Computed values

| compound | symmetry | system | experimental value | method | remark | result |
|---|---|---|---|---|---|---|
| monoclinic CoCr₂Se₄ | C2/m | ε_biax = +3% in the (001) plane, all other strains zero | - | OFR2 | - | DOS within ~0.2 eV of EF 0.377 states/eV per atom; spin polarization around the Fermi energy 72.76 %; highest spin magnetic moment among all atomic sites 3.057 μB |
| triclinic MgCdMn₄S₂Se₄ | P1 | at the lattice parameters of MgCdZn₄S₂Se₄ | - | HSE06 | - | magnetization M 1.67 Bohr magnetons per atom |
| tetragonal Ta₄Fe₅Ge | P4/mmm | - | - | MACE-MPA-0 (machine-learned potential) | - | C44 77.92 GPa; ν_VRH 0.338; vL (polycrystal) 4.615 km/s; S-wave velocity of the polycrystalline material 2.281 km/s; θD^el 317.6 K |
| ZnAsP | C2 | - | - | HSE06 | doubtful: it includes the strain energy of another functional's geometry | heat of formation 0.07 eV atom⁻¹ |
| orthorhombic Al₄PAs₃ | Amm2 | - | - | PET-OMAD-S (machine-learned potential) | - | V/N 22.3 Å³ per atom |
| tetragonal Rh₃Pt | I4/mmm | - | - | PBEsol | - | heat of formation -0.02 eV atom⁻¹ |
| tetragonal TiPd₂ | I4/mmm | 15 GPa | - | AM05 | - | computed Eg 0.00 eV |
| monoclinic In₃Al₂Sb₃As₂ | Cm | (001) biaxial strain, ε = +2% | - | r²SCAN | - | computed Eg 0.43 eV |
| HfPd6Al | Cmmm | Cmmm order | - | PET-MAD-S 1.6 (machine-learned potential) | - | S-wave velocity of the polycrystalline material 2.469 km/s; θD^el 331.7 K |
| AgPbI3 | Cmcm | - | - | PBEsol | - | lowest optical-branch frequency at the BZ center (negative for an imaginary mode) -32.70 cm^-1 |
| rhombohedral Sn₃S₂SeTe₃ | R3 | - | - | BEEF-vdW | - | optical reflectance for 589 nm light 26.04 %; n(589 nm) 2.752; 589 nm extinction coefficient 0.897; n(193 nm) 0.902; 193 nm extinction coefficient 2.124 |
| Gd2Zn2In | P4/mbm | - | - | r²SCAN | - | C13 52.10 GPa; C33 95.70 GPa; C44 46.51 GPa; highest spin magnetic moment among all atomic sites 7.317 μB; ν_VRH 0.262; vL (polycrystal) 3.786 km/s |
| CoPtGeSi3 | R3m | - | - | PBEsol | - | C33 209.0 GPa; C44 44.59 GPa; ν_VRH 0.374; vL (polycrystal) 5.350 km/s; S-wave velocity of the polycrystalline material 2.403 km/s; θD^el 329.9 K |
| tetragonal Pd₂AuMg | P4₂/mmc | - | - | rev-vdW-DF2 | - | DOS within ~0.4 eV of EF 0.306 states/eV per atom |
| orthorhombic MnBAsO | Pmc2₁ | - | - | r²SCAN | - | magnetization M 0.00 Bohr magnetons per atom |
| orthorhombic K₂LiSb | Cmcm | - | - | r²SCAN | - | heat of formation -0.62 eV atom⁻¹ |
| YRu3AlSn | P63/mmc | - | - | HSE06 | - | DOS within ~0.4 eV of EF 0.638 states/eV per atom |
| orthorhombic Ag₃Cu | Pmmn | - | - | PBEsol | - | heat of formation 0.08 eV atom⁻¹ |
| triclinic C₁₈H₄Br₄N₄S₄ | P1̄ | 2 GPa | - | r2SCAN+SOC | - | orientationally averaged effective hole mass (harmonic average) 1.249 m_e |
| orthorhombic Mg₂MoO₅ | Cmcm | 15 GPa | - | TASK | - | orientationally averaged effective hole mass (harmonic average) 1.556 m_e |
| tetragonal Ti₄O₅ | I4/m | uniaxially strained by +1% along [001] | - | HSE12s | - | computed Eg 0.00 eV |
| orthorhombic WV₃O₈ | Cmmm | - | - | PET-OMat-S (machine-learned potential) | - | compression modulus 189 GPa |
| orthorhombic Ru₄Cu | Immm | - | - | PET-OMat-S (machine-learned potential) | - | V/N 13.5 Å³ per atom |
| triclinic C₁₈H₂₂P₂O₄ | P1̄ | - | - | rVV10 | - | heat of formation -0.27 eV atom⁻¹ |
| Pd4AgAu2 | C2 | C2 order | - | SCAN+rVV10 | doubtful: it includes the strain energy of another functional's geometry | ΔE vs. C2/c order -0.946 meV per atom |
| triclinic Ag₅In₂ | P1̄ | - | - | SG4 | doubtful: it includes the strain energy of another functional's geometry | heat of formation -0.06 eV atom⁻¹ |
| orthorhombic C₁₃H₆F₃I₂N | P2₁2₁2₁ | 2 GPa | C13H6F3I2N (P212121): a = 4.229, b = 14.112, c = 23.312 Å (120 K, diffraction, on the paper's own axes) | HSE06+D3 | - | a-axis lattice constant 3.955 Å; lattice constant b 13.64 Å; c-axis lattice parameter 22.61 Å; density 2.653 g/cm3; nearest-neighbor distance averaged over all atoms 1.281 Å; shortest bond length from I to its first coordination sphere 2.059 Å |
| tetragonal LiAgAl₂Se₄ | I4̄ | - | - | PBEsol | without LO-TO splitting | ω_max(Γ) 363 cm^-1 |
| monoclinic BaPd₂P₂ | C2/m | 3 GPa | - | PBEsol | doubtful | DOS within ~0.2 eV of EF 0.462 states/eV per atom |
| tetragonal Mn₂GeIn | P4/mmm | - | - | PBEsol | - | V/N 14.2 Å³ per atom |
| monoclinic Ge₂PbSe₂Te₂ | C2/m | - | - | rev-vdW-DF2 | doubtful | c-axis lattice parameter 10.49 Å |
| trigonal TiPt₂SSe₅ | P3m1 | - | - | SCAN | - | DOS within ~0.2 eV of EF 0.135 states/eV per atom |